Calculated properties

rutile HfO2 in P42/mnm; SevenNet-0 (machine-learned potential); average volume per atom 12.7 Å³/atom [observed: HfO2 (P21/c): volume 11.53 Å³/atom (diffraction)]